DFT results

According to PBE+D3(BJ), Sn$_{3}$SiGe$_{4}$ [P$\bar{4}$3m, No. 215] has a mean density of states in a window of roughly ±0.4 eV centred on E$_{F}$ of 0.044 states/eV per atom. At the DFT-r2SCAN level, a magnesium atom occupying a silicon lattice site (site 1 of 6) in SiSn [P3m1, No. 156] (16.7% Mg substitution) shows a mean density of states in a window of roughly ±0.4 eV centred on E$_{F}$ of 0.199 states/eV per atom. According to DFT-r2SCAN, a gallium atom occupying a cobalt lattice site in CoNi$_{3}$O$_{4}$ [Cmmm, No. 65] (1/4 substitution) has a mean density of states in a window of roughly ±0.4 eV centred on E$_{F}$ of 0.265 states/eV per atom, a spin polarization near E$_{F}$ of -99.78 %, a total spin magnetic moment of the cell of 32 μ_B and a largest local magnetic moment (spin contribution) of 2.442 μ_B. At the DFT-PBEsol level, Ag [Im$\bar{3}$m, No. 229] shows a mean density of states in a window of roughly ±0.4 eV centred on E$_{F}$ of 0.274 states/eV per atom, an elastic tensor component C$_{11}$ of 107.9 GPa, an elastic tensor component C$_{12}$ of 118.7 GPa and an elastic tensor component C$_{44}$ of 68.12 GPa. According to DFT-PBE, Zn substituting for Mg in MgIn3 [Pm-3m] (1 in 8) (remark: doubtful) has a mean density of states in a window of roughly ±0.4 eV centred on E$_{F}$ of 0.424 states/eV per atom. According to DFT (LDA), Fe$_{2}$CoNi [P4/mmm, No. 123] (remark: doubtful) has a mean density of states in a window of roughly ±0.4 eV centred on E$_{F}$ of 1.231 states/eV per atom. At the GFN1-xTB (tight binding) level, an arsenic atom occupying a sulfur lattice site (site 5 of 6) in WTiMoS$_{6}$ [P3m1, No. 156] (4.17% As substitution) (remark: doubtful: it relaxed to a cell whose proportions differ from the given one's by over 8%) shows a mean density of states in a window of roughly ±0.4 eV centred on E$_{F}$ of 0.547 states/eV per atom. At the WC level, Nb$_{4}$C$_{3}$N [Pm$\bar{3}$m, No. 221] shows a mean density of states in a window of roughly ±0.4 eV centred on E$_{F}$ of 0.390 states/eV per atom. At the DFT-r2SCAN level, MnFeNi [P3m1, No. 156] shows a mean density of states in a window of roughly ±0.4 eV centred on E$_{F}$ of 1.341 states/eV per atom. According to WC, the neutral silicon vacancy (site 2 of 4) in TaW$_{3}$Si$_{8}$ [C2/m, No. 12] (36-site supercell) has a mean density of states in a window of roughly ±0.4 eV centred on E$_{F}$ of 0.301 states/eV per atom. At the DFT-PBE level, MnB2 [P6/mmm] shows a mean density of states in a window of roughly ±0.4 eV centred on E$_{F}$ of 0.254 states/eV per atom and a largest local magnetic moment (spin contribution) of 2.236 μ_B. Measurements on it find an ordered moment of 2.6 μB (powder, for Mn, neutron diffraction). According to DFT (LDA), an iron atom occupying a cobalt lattice site in Heusler MnCo$_{2}$Si [Fm$\bar{3}$m, No. 225] (12.5% Fe substitution) has a mean density of states in a window of roughly ±0.4 eV centred on E$_{F}$ of 0.579 states/eV per atom, a spin polarization near E$_{F}$ of 36.76 %, a total spin magnetic moment of the cell of 18.97 μ_B and a largest local magnetic moment (spin contribution) of 2.729 μ_B. At the r2SCAN+SOC level, a niobium atom occupying a titanium lattice site in ZrGa2-type TiAl$_{2}$ (1/12 substitution) shows a mean density of states in a window of roughly ±0.4 eV centred on E$_{F}$ of 0.423 states/eV per atom. At the DFT-PBEsol level, an antimony atom occupying a copper lattice site (3-fold site) in hexagonal CuS (16.7% Sb substitution) (remark: doubtful: the cell's symmetry or starting geometry may have kept it from a lower structure) shows a mean density of states in a window of roughly ±0.4 eV centred on E$_{F}$ of 0.446 states/eV per atom. At the DFT-PBEsol level, a neutral niobium-on-copper antisite in NbCu$_{2}$ [Fd$\bar{3}$m, No. 227] (24-site supercell) shows a mean density of states in a window of roughly ±0.4 eV centred on E$_{F}$ of 1.073 states/eV per atom. At the DFT (LDA) level, the neutral selenium vacancy (next to 1 Cu and 3 Ir) in FeCuIr$_{4}$Se$_{8}$ [F$\bar{4}$3m, No. 216] (28-site supercell) (remark: not the ground state) shows a mean density of states in a window of roughly ±0.4 eV centred on E$_{F}$ of 0.544 states/eV per atom, a spin polarization near E$_{F}$ of -26.59 %, a total spin magnetic moment of the cell of 7.303 μ_B and a largest local magnetic moment (spin contribution) of 3.182 μ_B. At the DFT-r2SCAN level, the neutral palladium vacancy in LiPd$_{2}$Sn [Fm$\bar{3}$m, No. 225] (32-site supercell) shows a mean density of states in a window of roughly ±0.4 eV centred on E$_{F}$ of 0.361 states/eV per atom. According to DFT-PBEsol, a neutral O interstitial in InGaPSb [P3m1] (36-atom cell) has a mean density of states in a window of roughly ±0.4 eV centred on E$_{F}$ of 0.161 states/eV per atom. According to DFT-r2SCAN, Hf$_{3}$TaTi$_{4}$Si$_{8}$ [Pm, No. 6] has a mean density of states in a window of roughly ±0.4 eV centred on E$_{F}$ of 0.367 states/eV per atom. At the DFT-PBEsol level, ε-HfH2 [I4/mmm] shows a mean density of states in a window of roughly ±0.4 eV centred on E$_{F}$ of 0.188 states/eV per atom. At the GFN1-xTB (tight binding) level, a boron atom occupying a carbon lattice site (site 1 of 2) in Si$_{3}$CGe$_{2}$ [Cm, No. 8] (1/6 substitution) shows a mean density of states in a window of roughly ±0.4 eV centred on E$_{F}$ of 0.141 states/eV per atom. According to PW91, the neutral tantalum vacancy (16-fold site) in TaWCSi [P$\bar{1}$, No. 2] (+1.2% biaxial strain in the (001) plane of the ordered structure, 24-atom supercell) has a mean density of states in a window of roughly ±0.4 eV centred on E$_{F}$ of 0.398 states/eV per atom. According to PW91, KGa3 [Fm-3m] (remark: doubtful) has a mean density of states in a window of roughly ±0.4 eV centred on E$_{F}$ of 0.292 states/eV per atom. At the DFT (LDA) level, NbW$_{2}$MoSe$_{8}$ [Pmm2, No. 25] shows a mean density of states in a window of roughly ±0.4 eV centred on E$_{F}$ of 0.268 states/eV per atom. At the DFT-PBE level, an indium atom occupying an aluminum lattice site (site 2 of 2) in SrCaAl$_{4}$Si$_{4}$ [P2/m, No. 10] (25% In substitution) shows a mean density of states in a window of roughly ±0.4 eV centred on E$_{F}$ of 0.136 states/eV per atom. According to DFT-PBEsol, an oxygen atom occupying a nitrogen lattice site in B$_{2}$NAs [C2/m, No. 12] ((010) biaxial strain ε$_{∥}$ = +3% (ordered-cell indexing), 12.5% O) has a mean density of states in a window of roughly ±0.4 eV centred on E$_{F}$ of 0.111 states/eV per atom. According to PBE+D3(BJ), I substituting for Te (next to 3 Nb) in NbWSe2Te2 [P3m1] (1 in 8) has a mean density of states in a window of roughly ±0.4 eV centred on E$_{F}$ of 0.330 states/eV per atom. According to DFT-PBE, Ir2Co3 [C2/m] has a mean density of states in a window of roughly ±0.4 eV centred on E$_{F}$ of 1.275 states/eV per atom, a spin polarization near E$_{F}$ of -23.10 % and a largest local magnetic moment (spin contribution) of 1.775 μ_B. At the DFT-PBEsol level, Pb2Ge2Se2STe3 [Cm] shows a mean density of states in a window of roughly ±0.4 eV centred on E$_{F}$ of 0.479 states/eV per atom. At the DFT-PBE level, a neutral O interstitial in Hf2CSn MAX phase [P63/mmc] (32-atom cell) shows a mean density of states in a window of roughly ±0.4 eV centred on E$_{F}$ of 0.351 states/eV per atom. At the PBE+D3(BJ) level, Sb substituting for Te in PtTe [R-3m] (25% Sb) shows a mean density of states in a window of roughly ±0.4 eV centred on E$_{F}$ of 0.487 states/eV per atom. According to DFT-PBEsol, an aluminum atom occupying a silicon lattice site (next to 2 Co and 2 Ni) in CoNi$_{2}$Si$_{6}$ [Immm, No. 71] (1/24 substitution) has a mean density of states in a window of roughly ±0.4 eV centred on E$_{F}$ of 0.173 states/eV per atom.